Compound & Symmetry & System & experiment & Theory & Remark & Result \\
\hline
calcite-type MnCO3 & - & - & volume = 10.29 Å³/atom (295 K, diffraction) & PBE+U & - & average volume per atom 10.7 Å³/atom \\
AlB5N6 & R32 & +0.8% uniaxial strain along [11-20] & - & GFN1-xTB (tight binding) & - & average volume per atom 10.3 Å³/atom \\
Tl$_2$PbO$_3$ & Cmcm, #63 & - & - & MACE-MPA-0 (machine-learned potential) & - & average volume per atom 20.8 Å³/atom \\
wurtzite AlSb & - & (0001) biaxial strain, ε$_∥$ = +2.25%, ε$_⊥$ = 0 & unstrained AlSb (F-43m): hole mass = 0.39 m_e & PBE+D3 & - & harmonic mean of the directional hole effective masses 0.184 m_e \\
Cd3ZnSe2Te2 & P3m1 & -4.5% uniaxial strain along [0001] & - & HSE06@PBE & - & theoretical direct gap E$_g$,dir 0.888 eV \\
rock-salt ScN & - & - & volume = 10.94 Å³/atom (diffraction) & DFT-r2SCAN & - & average volume per atom 11.5 Å³/atom \\
BiSb$_3$Te$_6$ & - & 2D slab, biaxial in-plane strain ε = +2% & - & DFT-PBE & - & electron affinity χ 4.68 eV \\
ZrTi$_3$O$_8$ & C222, #21 & (010) biaxial strain, ε$_∥$ = +2.4%, ε$_⊥$ = 0 & - & rigid-ion Morse (force field) & - & energy relative to the unstrained structure 20.54 meV per atom; ⟨σ$_∥$⟩ (tension positive) 10.49 GPa \\
CuGaO2 & R3m & +2.4% biaxial strain in the (10-10) plane & - & revPBE & - & DOS within ~0.2 eV of E$_F$ 0.337 states/eV per atom; average Fermi velocity 1.705 10⁵ m/s \\
NaBaBi & P-62m, #189 & (0001)-plane biaxial strain: +1.5% & - & DFT-PBEsol & - & out-of-plane strain ε$_⊥$ for the (0001) orientation -0.942 % \\
Fe$_2$PtNi & Cmmm, #65 & (010)-plane biaxial strain: -3% & - & EAM (force field) & - & average volume per atom 11.6 Å³/atom \\
ReSO$_6$ & I4/mmm, #139 & at p = 7.5 GPa & - & DFT-PBEsol & - & theoretical electronic band gap 0.00 eV \\
ZrPtSe$_4$ & P2/m, #10 & sheared by +2.25% between the [001] and [010] axes & - & LDA (VWN) & - & theoretical electronic band gap 0.00 eV \\
SnSe & - & 2D slab & - & DFT-PBEsol & - & mean nearest-neighbour (NN) spacing 2.691 Å; z$_{max}$ − z$_{min}$ of the atomic positions 2.698 Å; a 4.237 Å; lattice parameter b 4.238 Å; average distance from the Sn site to its 3 nearest neighbors 2.881 Å \\
Na2Pt & P63/mmc & +1.5% biaxial strain in the (10-10) plane & - & DFT-PBE & - & lowest optical phonon frequency at Γ (imaginary shown as negative) -25.05 cm^-1 \\
KSrVO3 & Cmce & - & - & PBE+U & - & maximum site-projected spin moment 1.810 μB \\
GeSi$_2$N$_4$ & P2$_1$/m, #11 & - & - & DFT-PBE & - & theoretical direct gap E$_g$,dir 3.773 eV \\
Pb$_2$SSe & - & 2D slab, biaxial in-plane strain ε = +1% & - & DFT-r2SCAN & - & electron band mass 0.16 m_e \\
CuIn$_3$ & Immm, #71 & - & - & r2SCAN+rVV10 & doubtful & average Fermi velocity 11.19 10⁵ m/s \\
Ga$_2$AlAs$_2$Sb & I-4m2, #119 & (001) biaxial strain, ε$_∥$ = +1%, ε$_⊥$ = 0 & - & PET-MAD-S 1.6 (machine-learned potential) & without LO-TO splitting & highest Γ-point phonon frequency 353 cm^-1 \\
TaNb2N3 & C2/m & at 5 GPa & - & DFT-PBE & - & theoretical electronic band gap 0.00 eV \\
GdPt9Cd2 & P4/mbm & - & - & PBE+U & - & ΔE$_f$ -0.36 eV/atom \\
Li$_3$Cl$_2$Br & P-6m2, #187 & - & - & revPBE+D3(BJ) & without LO-TO splitting & highest Γ-point phonon frequency 461 cm^-1 \\
ScAgBr$_4$ & P2/m, #10 & -2.4% axial strain in the [001] direction & - & DFT (LDA) & doubtful & electron band mass 1.46 m_e \\